NbPSe in Immm, #71
functional: r²SCAN+rVV10
V/N: 17.4 Å³ per atom
experimental value: volume = 17.15 Å³/atom (diffraction)

tetragonal pentamolybdenum trisilicide
functional: r²SCAN+rVV10
V/N: 14.1 Å³ per atom
experimental value: volume = 14.17 Å³/atom (diffraction)

ZnTe doped to 10^20.2 cm⁻³ with arsenic, grown at 900 °C in 10^−1 bar of hydrogen with the anion chemical potential a fraction 0.23 of the way from the anion-poor to the anion-rich limit, and subsequently annealed at 500 °C
functional: VASP (PBEsol with hybrid band edges)
remark: in holes, at the solubility limit
log₁₀ of the upper limit on doping in cm⁻³: 19.34

Ca3BN3 in P4/mmm
functional: the study of doping limits (r²SCAN, against HSE06's band edges)
p-type doping limit above the VBM: -0.10 eV
n-type doping limit (E_CBM − E_F): -0.81 eV

Zn-doped (10^20.53 cm⁻³) GaSb alloyed with 25% AlSb and grown at 700 °C with an anion share of 1
functional: VASP (PBEsol with hybrid band edges)
log10 of the hole concentration in cm⁻³: 20.45
thermal ionisation energy of the acceptor: 0.0164 eV
dopant supersaturation: 0.0526 eV

SrZnO2 in Pnma
functional: r²SCAN+rVV10
E_f: -2.38 eV atom⁻¹

TaAg₂NaSe₄ in I4̄2m, #121
functional: r²SCAN+rVV10
mass per unit volume: 6.18 g/cc
E_compound − E_competing phases: 3 meV atom⁻¹
crystal binding energy relative to isolated atoms: 4.00 eV atom⁻¹

Cu₃LaBa in R3̄m, #166
functional: DFT (r2SCAN)
total magnetic moment per atom: 0.00 μB/atom

MoS2: monolayer MoS2 with 1 Mo and 3 Si added, structure 819b45
functional: DFT (r2SCAN)
E_rel (start = 0): -3.62 eV

PdSrLi in P6₃/mmc, #194, (112̄0) slab
functional: DFT (r2SCAN)
specific surface energy: 0.48 J/m²

ZnYAsO in R3̄m, #166, (101̄7) slab
functional: DFT (r2SCAN)
specific surface energy: 0.72 J/m²

IrTe in P63/mmc, (11-20) surface
functional: DFT (PBE)
workfunction: 4.36 eV

fluorite-type In₂Pt, (110) slab
functional: r²SCAN+rVV10
specific surface energy: 1.19 J/m²

Nb2CN in R-3m
functional: DFT (PBE)
V/N: 11.1 Å³ per atom

CaBi2O6 in P-31m
functional: hybrid DFT (HSE06)
calculated minimum direct band gap: 2.84 eV

Si: the Si(001) surface with 1 B and 1 C added, structure 6e8821
functional: our DFT code (PBEsol)
E_rel (start = 0): -1.14 eV

GaSb containing 10^20.4 Zn atoms/cm³, grown at 700 °C and anion richness 1 (0 = anion-poor, 1 = anion-rich)
functional: VASP (PBEsol with hybrid band edges)
log10 of the hole concentration in cm⁻³: 20.39
thermal ionisation energy of the acceptor: 0.0107 eV
common logarithm of the solubility per cubic centimeter: 20.52
dopant supersaturation: -0.0768 eV

rocksalt niobium monocarbide in Fm3̄m, #225
functional: DFT (r2SCAN)
total magnetic moment per atom: 0.00 μB/atom

BaSr2TiO5 in P4/mmm
functional: DFT (PBEsol)
calculated minimum direct band gap: 1.64 eV

H₃C–Si–S–Si–OH surface dimer
functional: DFT (PBE)
destabilisation due to strain and steric congestion: 0.65 eV per dimer

CuTiGe₂ in P4/nmm, #129
functional: DFT (r2SCAN)
V/N: 14.9 Å³ per atom

Ga₂CuCo in Fm3̄m, #225
functional: DFT (r2SCAN)
mass per unit volume: 8.78 g/cc
E_compound − E_competing phases: 129 meV atom⁻¹
crystal binding energy relative to isolated atoms: 3.62 eV atom⁻¹
DOS at the Fermi level: 0.45 per eV per atom

PbAu₄Na in F4̄3m, #216
functional: DFT (r2SCAN)
E_f: -0.18 eV atom⁻¹

rutile magnesium fluoride, (110) slab
functional: DFT (r2SCAN)
specific surface energy: 0.78 J/m²